Calculated properties

GeSi4C4Sn (I-4), Bi on the Ge site (BiGe), 1 in every 4 substituted
functional: r2SCAN meta-GGA
lattice constant a: 7.463 Å
lattice constant c: 4.795 Å
mean distance from the doped site to its 4 nearest neighbours: 2.486 Å
change in volume per atom: 1.752 %

CuF3 (Im-3), Cd on the Cu site (CdCu), 1 in every 8 substituted
functional: BEEF-vdW
density of states within about 0.4 eV of the Fermi level: 0.524 states/eV per atom

Ta4Nb4CN3 (P3m1), neutral missing N atom (VN) (site 2 of 3), relative to the pure elements, supercell of 48 atoms
functional: r2SCAN meta-GGA
formation energy: 3.23 eV

Mg4HfAg5 (101) surface (P4/mmm), 6.3 Å thick layer
functional: r2SCAN meta-GGA
density of states within about 0.2 eV of the Fermi level: 0.509 states/eV per atom

V5P3N (P63/mcm), neutral O interstitial defect (O_i), relative to the pure elements, supercell of 36 atoms
functional: HSE06 hybrid DFT
remark: doubtful: it includes the strain energy of another functional's geometry
formation energy: 2.12 eV

HfZr2SnS8 (P3m1), Sb substituting for S (site 1 of 8), 1 in 24
functional: r²SCAN+D3(BJ)
substitution energy: 2.46 eV

W2MoSe2Te4 (P-6m2), neutral Se-on-Te antisite (site 1 of 2), 36-atom cell, from the pure elements
functional: HSE06 hybrid DFT
remark: doubtful: it includes the strain energy of another functional's geometry
formation energy: -0.76 eV

GaAlNSb (Cc)
functional: optB88-vdW
computed band gap: 0.44 eV

Sc2InAlN4 (110) surface (P4mm), 8.9 Å thick layer
functional: HSE06 hybrid DFT
computed band gap: 2.06 eV

Ca2AsH (P4/nmm)
functional: DFT (PBEsol)
volume: 19.3 Å³/atom

RbKAuP (P21/m), Pb on the Au site (PbAu), 1 in every 8 substituted
functional: HSE06 hybrid DFT
remark: doubtful: it includes the strain energy of another functional's geometry
substitution energy: 1.99 eV

3C-SiC, Cu on the Si site (CuSi), 1 in every 27 substituted
functional: r2SCAN meta-GGA
substitution energy: 5.18 eV

Cu3Zn (C2/m), neutral missing Zn atom (VZn), calculated in a cell of 32 atoms
functional: SOGGA11
density of states within about 0.4 eV of the Fermi level: 0.286 states/eV per atom

Ru2CoAl3 (101) surface (P4/mmm), 11.1 Å thick layer
functional: HISS
computed band gap: 0.00 eV

SrBi2HfS6 (R3)
functional: DFT (PBEsol)
volume: 25.8 Å³/atom

Ca2SnTe3 (11-20) surface (P-3m1), 11.1 Å thick layer
functional: HISS
remark: doubtful: it includes the strain energy of another functional's geometry
surface energy: 0.54 J/m2

Ti2NiSi2 (P4/mbm)
functional: r2SCAN meta-GGA
bulk modulus: 171 GPa

Ti6Al2O (P-3m1), (0001) surface, 4.6 Å film
functional: GAM
work function: 4.42 eV

PdAgSn4 (P4/mmm), (101) surface, 11.4 Å film
functional: DFT (PBEsol)
work function: 4.22 eV

TiTa6Nb2 (P-3m1), Mn on the Nb site (MnNb), 1 in every 8 substituted
functional: r2SCAN meta-GGA
lattice constant a: 4.631 Å
lattice constant c: 8.581 Å
mean distance from the doped site to its 8 nearest neighbours: 2.758 Å
change in volume per atom: -1.134 %

V6BC3 (C2/m)
functional: DFT (PBEsol)
longitudinal speed of sound in a polycrystal: 8.917 km/s
transverse speed of sound in a polycrystal: 5.044 km/s
elastic Debye temperature: 782.7 K

TaSi2 (P3212), V substituting for Si, 1 in 18
functional: SevenNet-0 (machine-learned potential)
substitution energy: 0.52 eV

BeNaAgSiSe4 (I-4)
functional: GW (G0W0@r²SCAN)
computed band gap: 2.89 eV

FeF2 (110) surface (C2/m), 6.5 Å thick layer
functional: WC
remark: not the ground state
largest spin moment on one atom: 3.697 μB

PtAg5 (P4/mmm), neutral missing Pt atom (VPt), supercell size: 24 atoms, chemical potential limit: Pt-rich
functional: BLYP
remark: doubtful: it includes the strain energy of another functional's geometry
formation energy: -0.06 eV

TaPtZn2 (P4mm)
functional: r2SCAN meta-GGA
lattice constant a: 2.861 Å
lattice constant c: 7.308 Å

PbS2 (010) surface (Pnnm), 10.5 Å thick layer
functional: HSE06 hybrid DFT
computed smallest direct gap: 1.409 eV

Hf3TiTe8 (R-3m), 2D slab, 3 layers thick
functional: rev-vdW-DF2
remark: doubtful
density of states within about 0.2 eV of the Fermi level: 0.257 states/eV per atom

Ta5Mo3 (Pmm2)
functional: HSE06 hybrid DFT
density of states within about 0.4 eV of the Fermi level: 0.753 states/eV per atom

CrB-type NdPt
functional: MACE-MPA-0 (machine-learned potential)
formation energy: -1.15 eV/atom
lab value: NdPt (Pnma): formation enthalpy -208.8 kJ/mol (direct synthesis calorimetry at 1477 K)

In7P4Sb3 (P1), neutral Sb-on-P antisite (site 4 of 4), 28-atom cell, from the pure elements
functional: vdW-DF-cx
formation energy: 0.31 eV

Ti4RuAlN2 (P-6m2)
functional: r2SCAN meta-GGA
lattice constant a: 2.956 Å
lattice constant c: 13.32 Å